Within PBEsol, Cs2ORb4Te2 [C2/m, #12] is found to have a shear modulus (VRH average) of 8.52 GPa, a Young's modulus E in the Hill approximation of 21.55 GPa, a highest zone-center phonon frequency of the computed cell of 252.8 cm-1, an alloy formation enthalpy from the P-3m1 parent compounds Cs6OTe2 and Rb6OTe2 of 4.284 meV per atom, a Poisson's ratio (Voigt–Reuss–Hill average) of 0.264 and an isotropic aggregate VP of 2.483 km/s.

In experiments on unstrained MnAl (τ, P4/mmm), the ordered moment is 1.94 μB (for Mn). τ-MnAl [P4/mmm] (+1% uniaxial strain along [100], other dimensions held) was studied in r2SCAN+rVV10, where its mean density of states in a window of roughly ±0.2 eV centred on EF equals 0.516 states/eV per atom, its average band velocity magnitude at EF equals 5.315 10⁵ m/s, its spin polarisation of the electronic states near the Fermi level equals -45.44 %, its largest on-site spin moment equals 2.877 Bohr magnetons, its elastic strain energy equals 1.209 meV per atom and its σ (uniaxial, tension positive) equals 2.795 GPa.

Within MS-PBEl, GaNi2Pd [P4/mmm, #123] (+0.8% biaxial strain in the (110) plane) is found to have a magnetization M of 0.25 μ_B/atom.

Within HSE06, high-temperature barium germanate is found to have a calculated band gap of 5.50 eV.

Within HSE06, NbWVO9 [P3m1] is found to have a formation energy per atom of -1.88 eV per atom.

Within MEAM (force field), Cu5Pd3 [Cmmm, #65] is found to have a lowest optical phonon frequency at Γ (imaginary shown as negative) of 88.29 cm-1.

Within AM05, RePd8 [I4/mmm] is found to have a mean density of states in a window of roughly ±0.2 eV centred on EF of 1.091 states/eV per atom.

Measurements on NiSnF6 (R-3) find a volume of 13.18 Å³/atom (diffraction). NiSnF6 [R-3] was studied in PBEsol, where its mean atomic volume equals 13.0 Å3/atom.

MoNi [Pmma, #51] was studied in r2SCAN (remark: without LO-TO splitting), where its highest phonon wavenumber at q = 0 (without LO–TO splitting) equals 254 cm-1.

P4Pb4Ru [P1, #1] was studied in r2SCAN, where its lowest optical phonon frequency at Γ (imaginary shown as negative) equals 54.63 cm-1.

Al2Co [Cmcm, #63] was studied in HSE12s, where its lowest optical phonon frequency at Γ (imaginary shown as negative) equals 170.4 cm-1.

Within GFN1-xTB (tight binding), AsB4P2Sb [R3m, #160] (remark: without LO-TO splitting) is found to have a highest phonon wavenumber at q = 0 (without LO–TO splitting) of 773 cm-1.

AlB2GaN4 [R3m, #160] (at 10 GPa) was studied in HSE06, where its calculated minimum direct band gap equals 5.223 eV.

Within PBEsol, K2Na4Rb2SSe3 [I4mm, #107] (remark: doubtful) is found to have a hole effective mass (harmonic mean over directions) of 1.255 m_0.

Si4GeSn3 [P2] (-1.2% uniaxial strain along [001]) was studied in GFN1-xTB (tight binding), where its lowest optical phonon frequency at Γ (imaginary shown as negative) equals 27.83 cm-1.

Si3Ti2 [P63/mmc, #194] was studied in r2SCAN+rVV10, where its calculated band gap equals 0.00 eV.